We ran MACE-MPA-0+D3(BJ) (machine-learned potential) on LuGa2AlO6 (lutetium gallium aluminum oxide) in R3, No. 146 and found that its volume is 10.3 Å³ per atom. We ran optB88-vdW on Al3B5N8 in Imm2, No. 44 (pressure: 3 GPa) and found that its calculated smallest direct gap is 2.046 eV. We ran MACE-MPA-0+D3(BJ) (machine-learned potential) on ordered InAs0.8Sb0.2 in R3m, No. 160 and found that its volume is 29.9 Å³ per atom. When Sn3GeSi2N8 in Pm, No. 6 is calculated with PBEsol, the unit cell dimension a is 8.233 angstrom, the lattice parameter b is 3.176 angstrom, the unit cell dimension c is 8.263 angstrom, the calculated density is 5.272 g/cc, the ⟨dNN⟩ is 1.843 angstrom and the conventional unit cell angle β is 119.5 °. When Zr3CN2 in Immm, No. 71 (uniaxial strain ∥ [001]: -2%) is calculated with CHGNet 0.3.0 (machine-learned potential), the volume is 12.5 Å³ per atom. When AlBN2 in P-6m2, No. 187 is calculated with PBE+D3(BJ), the unit cell dimension a is 2.868 angstrom, the unit cell dimension c is 27.46 angstrom, the calculated density is 2.234 g/cc and the ⟨dNN⟩ is 1.656 angstrom. When Fe3NiB4 (iron nickel boride) in Imm2, No. 44 (uniaxial strain ∥ [001]: -3%) is calculated with MACE-MPA-0 (machine-learned potential), the volume is 7.7 Å³ per atom. We ran GFN1-xTB (tight binding) on Ga8SnGeO16 in P-1, No. 2 and found that its bulk modulus B is 109 GPa. When Sn2Si7C in P1, No. 1 is calculated with SevenNet-l3i5 (machine-learned potential) (remark: doubtful: it relaxed to a cell whose proportions differ from the given one's by over 8%), the bulk modulus B is 72 GPa. Measurements on TlBi2 (P6/mmm) find a Debye temperature of 104 K (hexagonal AlB2-type, ceramic, calorimetric, relaxation calorimetry). We ran PBE on TlBi2 in P6/mmm and found that its θD from the mean sound velocity is 116.0 K. Experimentally, Ca2CuO2Cl2 (I4/mmm) has a volume of 15.99 Å³/atom (diffraction). We ran MACE-MPA-0 (machine-learned potential) on Ca2CuO2Cl2 in I4/mmm and found that its volume is 16.9 Å³ per atom. When B2NAs in P-3m1 is calculated with r2SCAN, the DOS within ~0.2 eV of EF is 0.093 states/eV per atom. We ran HSE06@PBE on AlB3N2P2 in Pmm2, No. 25 and found that its calculated smallest direct gap is 2.059 eV. Experiment gives unstrained Te (P3121) a volume of 33.99 Å³/atom (diffraction). When trigonal Te in P3121 (-1.5% biaxial strain in the (11-20) plane) is calculated with PBE+D3(BJ), the volume is 31.3 Å³ per atom. We ran PET-OMat-S (machine-learned potential) on zircon-type LuVO4 in I41/amd, No. 141 (uniaxial strain ∥ [001]: +4.5%) and found that its strain energy Es is 17.07 meV per atom and its σ_uniaxial (tensile > 0) is 8.774 GPa. When a two-dimensional (2D) nanosheet of TiTe2 (titanium telluride) is calculated with PBEsol, the lowest optical phonon frequency at Γ (imaginary shown as negative) is 92.43 cm-1.